Computed values

Q: What does HSE06 give for CaFeAgAs₂ [P2₁/c]?
A: The largest atomic magnetic moment is 3.54 μB and the magnetic polarization J is 0.00 T.

Task: estimate the r²SCAN result for BaSrCu₄O₄ [I4̄m2].
Answer: m*_DOS,e 0.43 m0, electron effective mass in the lightest direction 0.32 m0, largest principal value of the conduction-band effective mass tensor 0.84 m0, energy of the next band above the CBM at the same k-point, relative to the CBM 0.30 eV, valence-band DOS effective mass 8.27 m0 and minimum eigenvalue of the hole effective-mass tensor 2.96 m0

Q: What does r²SCAN+rVV10 give for KIBr2Cl2 [I4cm]?
A: The ΔE_f is -0.89 eV atom⁻¹.

Q: What does PBEsol give for Ho₂ZnTiO₆ [P2₁/c] (remark: without LO-TO splitting)?
A: The top zone-centre optical mode is 706 cm^-1.

Task: estimate the PBE0 result for Na2WO4 [Fd-3m].
Answer: volume 13.7 Å3/atom
Experimentally, Na2WO4 (Fd-3m) has a volume of 13.59 Å³/atom (298 K, diffraction).

Q: What does PBEsol give for Zr₅AlSn₃ [P6₃/mcm]?
A: The direction-averaged CLTE (PBEsol, full QHA, T = 300 K) is 9.1 ppm/°C and the proportion of the expansion from γ > 0 modes offset by γ < 0 modes at 300 K in PBEsol is 0.0 %.

Task: estimate the r²SCAN result for LaCd2SbO6 [P21].
Answer: hole effective mass in the heaviest direction 24.22 m0, vertical energy spacing from the valence band edge to the next band below 0.13 eV, minimum energy separation to the next conduction band for states near the CBM 2.65 eV, closest approach in energy of the top valence band to the next lower band around the VBM 0.00 eV, magnitude of the exchange splitting of the conduction band edge 0.00 eV and absolute VBM offset between spin channels 0.00 eV

Task: estimate the r²SCAN result for BePd₂S₃ [I4̄m2].
Answer: density ρ 5.08 g/cm^3, signed distance to the hull of all other phases (positive above) 18 meV atom⁻¹ and energy of cohesion 4.18 eV atom⁻¹

Q: What does time-dependent r²SCAN give for K₂LiCaAg [P4/nmm]?
A: The energy loss at the strongest EEL peak by time-dependent density functional theory is 4.3 eV.

Q: What does r²SCAN+rVV10 give for Lu₄ReTe₂ [P4/mmm]?
A: The degree of current spin polarization (negative when minority-spin dominated) is 0.0 %, the root-mean-square Fermi speed ⟨v_F²⟩^(1/2) is 3.36 10⁵ m/s, the lowest intraband plasma frequency over all polarization directions is 2.82 eV, the ρ × λ is 21.5 10⁻¹⁶ Ω m², the ρλ along the best axis is 18.6 10⁻¹⁶ Ω m² and the product of bulk resistivity and mean free path along the least favourable axis is 23.3 10⁻¹⁶ Ω m².

Task: estimate the r²SCAN, averaged at 300 K result for Na₂FeAgAs₂ [P4̄m2].
Answer: direction-averaged hole mass 0.38 m0

Q: What does r²SCAN give for Lu₄PNCl₄ [P3̄m1]?
A: The r2SCAN resistivity of a square wire of width 8 nm at 300 K is 48.0 micro-ohm cm.

Task: estimate the r²SCAN+rVV10 result for Li₃AlCl₆ [R3].
Answer: net magnetic moment μ 0.00 μB/atom

Task: estimate the r²SCAN result for Cr₂SeS₂ [C2/c].
Answer: largest atomic magnetic moment 2.82 μB, magnetic polarization J 0.78 T and energetic preference for ferromagnetism over the lowest-lying alternative ordering 21 meV per magnetic atom

Task: estimate the r²SCAN+rVV10, for the best-conducting or the mean polarisation result for CaAu₂ [P6/mmm].
Answer: ħω_p of the lowest plasmon (most conductive polarisation or polarisation average) 8.42 eV

Q: What does HSE06 give for RbGa₃ [I4̄m2]?
A: The theoretical smallest direct gap is 0.78 eV.

Q: What does a calculation of effective masses (r²SCAN on HSE06's structure, without spin-orbit coupling) give for CdSnTeO₆ [P312] (remark: or more)?
A: The energy of the next band above the CBM at the same k-point, relative to the CBM is 5.00 eV and the minimum energy separation to the next conduction band for states near the CBM is 5.00 eV.

Q: What does r²SCAN give for Li2CdGeO4 [Pmn21]?
A: The theoretical smallest direct gap is 3.25 eV.

Task: estimate the r²SCAN result for γ-lead orthovanadate.
Answer: hole effective mass in the heaviest direction 3.39 m0, vertical energy spacing from the valence band edge to the next band below 0.66 eV, minimum energy separation to the next conduction band for states near the CBM 0.00 eV, closest approach in energy of the top valence band to the next lower band around the VBM 0.41 eV, magnitude of the exchange splitting of the conduction band edge 0.00 eV and absolute VBM offset between spin channels 0.00 eV

Q: What does r²SCAN, of the electrons alone, at long wavelengths give for Zn2Si2O3(PO4)2 [P1]?
A: The optical index n is 1.594 and the birefringence is 0.027.

Task: estimate the r²SCAN, of the electrons alone, at long wavelengths result for hafnium carbodiimide [Pn3̄m].
Answer: birefringence 0.000 and optical index n 1.682

Task: estimate the r²SCAN result for Ac2TiO5 [Pnma].
Answer: theoretical electronic band gap 3.81 eV

Task: estimate the r²SCAN, of the electrons alone, at long wavelengths result for hexagonal lanthanum oxide.
Answer: optical index n 2.109 and birefringence 0.027
Experimentally, it has a refractive index of 2.03 (at 589 nm, only one index listed).

Q: What does r²SCAN with spin-orbit coupling give for Na₄SrBi₂ [R3̄m]?
A: The E_inv (r2SCAN, negative for inverted bands) is 0.12 eV.

Q: What does r²SCAN give for molybdenum mononitride [P6₃/mmc]?
A: The plasma energy ħω_p (r2SCAN) is 6.83 eV, the r2SCAN resistivity of a square wire of width 8 nm at 300 K is 19.4 micro-ohm cm, the phonon-limited resistivity at 77 K from the Ziman formula (r2SCAN) is 2.17 micro-ohm cm, the phonon-limited temperature coefficient of resistivity α (r2SCAN, 300 K) is 0.41 % per K, the r2SCAN Drude scattering time τ at 300 K is 5.6 fs and the resistivity anisotropy ρ_max/ρ_min (r2SCAN) is 4.12.

Task: estimate the PBEsol result for LiCaGe₂ [Pnma].
Answer: theoretical electronic band gap 0.00 eV

Task: estimate the HSE06 result for SbNF₈ [P1].
Answer: theoretical smallest direct gap 4.89 eV

Q: What does a calculation of effective masses (r²SCAN on HSE06's structure, without spin-orbit coupling) give for LiMgGaTeO6 [R3]?
A: The direction-averaged hole mass is 4.75 m0, the m*_DOS,e is 0.44 m0, the electron effective mass in the lightest direction is 0.39 m0, the energy of the next band above the CBM at the same k-point, relative to the CBM is 4.76 eV, the valence-band DOS effective mass is 12.01 m0 and the minimum eigenvalue of the hole effective-mass tensor is 3.13 m0.

Task: estimate the r²SCAN result for Pd₅HgSe [P4/mmm].
Answer: degree of current spin polarization (negative when minority-spin dominated) 0.0 %, lowest intraband plasma frequency over all polarization directions 2.83 eV, intraband plasma frequency maximised over crystal directions 3.22 eV, ρ × λ 26.9 10⁻¹⁶ Ω m², ρλ along the best axis 26.9 10⁻¹⁶ Ω m² and product of bulk resistivity and mean free path along the least favourable axis 26.9 10⁻¹⁶ Ω m²

Task: estimate the r²SCAN result for Li₂Sb [Pmmn].
Answer: density ρ 3.84 g/cm^3, signed distance to the hull of all other phases (positive above) -2 meV atom⁻¹, energy of cohesion 2.56 eV atom⁻¹ and Fermi-level density of states 0.14 per eV per atom
Measurements on Li2Sb (Mg2Ga type, P-62c) find a density of 3.79 g/cm³ (directly measured density).

Task: estimate the r²SCAN result for Bi₂ZnPdO₆ [P2₁/c].
Answer: density ρ 9.12 g/cm^3 and energy of cohesion 3.83 eV atom⁻¹

Q: What does HSE06 give for CaIr₂P₂ [P3₂21]?
A: The theoretical smallest direct gap is 0.72 eV.